compound & symmetry & system & theory & remark & result & experiment \\
\hline
CdBiO2Cl & - & sheet & RPBE+D3 & - & ionization energy 6.5 eV & - \\
Sn & Fm-3m & (110) surface, 3.4 Å film & LDA & - & work function φ 4.1 eV & Sn (I41/amd): work function = 4.35 eV \\
TiGeSi & #22 & Sn(Si), on 1 of 12 sublattice sites & PBEsol & - & substitution energy E_sub 0.9 eV & - \\
K4Br3Cl & Im-3m & O substituting for Br, 1 in 12 & PBEsol & - & net spin magnetisation per cell 1 μ_B & - \\
CaH2 (calcium hydride) & #225 & (110) slab, slab thickness = 22.8 Å & LDA & doubtful: it includes the strain energy of another functional's geometry & γ_surf 0.7 J/m² & - \\
ordered In0.8Ga0.2As & #8 & neutral v(As) (site 2 of 5), pure-element reservoirs, 30-atom supercell & PBE & doubtful: it includes the strain energy of another functional's geometry & defect formation energy 1.7 eV & - \\
Bi2Te3 & R-3m & - & PET-MAD-S 1.6+D3(BJ) (machine-learned potential) & - & V/N 35 Å³ per atom & volume = 33.87 Å³/atom (diffraction) \\
RbFe2As2 & I4/mmm & - & PBEsol & - & a 3.694 Å; length of lattice vector c 14.51 Å; density ρ 5.819 g/cc; mean nearest-neighbour distance 2.536 Å; minimum atomic pair distance r_min 2.310 Å & a = 3.872, c = 14.46 Å (tetragonal ThCr2Si2 type, single crystal, 300 K, four-circle X-ray diffraction) \\
diamond-cubic Ge & Fd-3m & (001) surface, 17.3 Å film, hydrogen-capped & HSE06 & - & calculated band-gap energy 1.1 eV & - \\
ordered HgS0.5Se0.5 & #115 & neutral v(Se), calculated in a cell of 32 atoms & PBEsol & - & average outward displacement of the defect's nearest neighbors -0.139 Å; displacement d_max of the most displaced host atom 0.835 Å & - \\
NbMo(010) & #65 & slab thickness = 9.1 Å & PBEsol & - & density of states within about 0.2 eV of the Fermi energy 0.898 states/eV per atom & - \\
TiSnAs2Te2(100) & #44 & slab thickness = 5.5 Å & PBE & - & mean nearest-neighbour distance 2.707 Å; z_max − z_min of the slab's atomic positions 4.659 Å; minimum atomic pair distance r_min 2.445 Å & - \\
YB2C2(101) & #127 & slab thickness = 7.3 Å & r²SCAN & - & work function φ 3.4 eV & - \\
Cu & - & (111) film, about 10 Å thick, with Sb for the outermost Cu & PBEsol & - & density of states within about 0.2 eV of the Fermi energy 0.349 states/eV per atom & - \\
chi-WCo3(0001) & - & slab thickness = 8.2 Å & PBE & - & work function φ 5.1 eV & - \\
L21 TiCo2Sn(110) & - & slab thickness = 8.5 Å & LDA & doubtful & work function φ 4.5 eV & - \\
ordered Ge0.5Si0.5O2(100) & #31 & slab thickness = 4.2 Å & PBE0@PBE & - & calculated band-gap energy 2.8 eV & - \\
PtPb4 & #68 & - & PBE & doubtful & density of states within about 0.4 eV of the Fermi energy 0.495 states/eV per atom & - \\
Si3Ge2C3(110) & #42 & slab thickness = 9.5 Å & PBE & - & ionization energy 4.7 eV & - \\
Hf6C5 & #12 & - & PBE & - & minimum atomic pair distance r_min 2.227 Å & - \\
Al5GaN6 & C2/m & - & PBEsol & - & mean interatomic distance between aluminum and its 6 nearest neighbouring atoms 2.032 Å & - \\
wurtzite gallium(III) nitride(10-10) & - & slab thickness = 5.6 Å & PBE & - & ionization energy 5.7 eV & GaN (P63mc): ionisation energy = 7.5 eV (p-type; sum of electron affinity and band gap) \\
TaMo3S6Te2 & #187 & neutral Ta(Mo) (next to 6 Te), calculated in a cell of 36 atoms & PBE+D3(BJ) & doubtful & density of states within about 0.4 eV of the Fermi energy 0.312 states/eV per atom & - \\
L12 PtCu3 & - & - & PET-OMat-S (machine-learned potential) & - & Hill shear modulus 62.56 GPa; aggregate Young's modulus Y (VRH) 167.6 GPa; elastic constant C11 220.2 GPa; elastic constant C12 150.9 GPa; elastic constant C44 92.93 GPa & - \\
BiSbSeTe2 & - & neutral v(Se) in a sheet, calculated in a cell of 35 atoms & PBEsol & - & calculated largest spacing between adjacent energy levels near the Fermi level 0.541 eV; calculated electronic gap between occupied and empty levels 0.541 eV & - \\
TiZrCN(110) & #123 & slab thickness = 9.0 Å & LDA & - & work function φ 3.5 eV & - \\
ordered Ga0.8Al0.2As & #8 & - & r2SCAN0 & - & calculated largest spacing between adjacent energy levels near the Fermi level 2.502 eV; calculated electronic gap between occupied and empty levels 2.502 eV & Ga0.8Al0.2As (alloy, F-43m): band gap = 1.7 eV (film, host layers of quantum well solar cell) \\
TiTaRu2 & #225 & - & PBEsol & - & a 6.189 Å; density ρ 12.07 g/cc; mean nearest-neighbour distance 2.680 Å; minimum atomic pair distance r_min 2.680 Å & - \\
defect chalcopyrite mercury gallium telluride & - & Zn(Ga) (site 1 of 2), on 1 of 10 sublattice sites & PBEsol & - & a 6.065 Å; length of lattice vector c 11.81 Å; mean dopant–neighbour distance over the 4 closest atoms 2.616 Å; ΔV_atom/V_atom -0.888 % & - \\
rock-salt HfN & Fm-3m & - & LDA & - & ΔEf -2.2 eV per atom & formation enthalpy = -374 kJ/mol (298 K) \\
Sb2S3 & C2/m & sheet, 2 layers & SevenNet-0+D3(BJ) (machine-learned potential) & - & cleavage energy Ecl 0.4 J/m² & - \\
rhombohedral arsenic & - & - & r2SCAN+rVV10 & - & V/N 22 Å³ per atom & volume = 21.52 Å³/atom (299 K, diffraction) \\